Simulation summary

Compound, Symmetry, Method, Formation energy per atom [eV atom⁻¹], measured
In3Sb4Se3, "P-3m1, trigonal", r2SCAN meta-GGA, -0.39, -
Si6Tc2Ti, "Fmmm, orthorhombic", r2SCAN meta-GGA, -0.48, -
BCsS4, "P4/ncc, tetragonal", r2SCAN+rVV10, -0.68, -
OS5Te24Zn30, "C2, monoclinic", HSEsol, -0.63, -
Nb2Se, "C2/m, monoclinic", r2SCAN meta-GGA, -0.62, -
Am2O5Sr2, "Cmcm, orthorhombic", r2SCAN meta-GGA, -3.04, -
BMg2, "P-3m1, trigonal", r2SCAN meta-GGA, -0.07, -
CsC6, P6/mmm, r2SCAN meta-GGA, -0.07, -
high-pressure orthorhombic tungsten dioxide, -, r2SCAN meta-GGA, -2.10, "WO2 (P21/c): formation enthalpy = -589.6 kJ/mol (298 K, Kubaschewski thermochemical tables)"
Ca3Cd8, "Immm, orthorhombic", r2SCAN meta-GGA, -0.31, -
BaMn2O12Sr3Ti2, "P-4m2, tetragonal", r2SCAN meta-GGA, -3.02, -
YPaO4, R-3m, r2SCAN meta-GGA, -3.93, -